Simulation summary

bcc Sc
functional: MS2
calculated band gap: 0.00 eV
lab value: Sc (P63/mmc): band gap 0 eV (a metal, no gap)

Hg<sub>2</sub>ZnTe<sub>3</sub> (C2), +1% (001) biaxial strain
functional: PBE0@PBE
calculated band gap: 1.80 eV

AlB<sub>2</sub>N<sub>2</sub>P (Cm), -0.5% uniaxial deformation along [001]
functional: HSE06@PBE
calculated band gap: 1.62 eV

Ge<sub>9</sub>Si (R3m), -3.6% (0001) biaxial strain
functional: GFN1-xTB (tight binding)
calculated band gap: 0.00 eV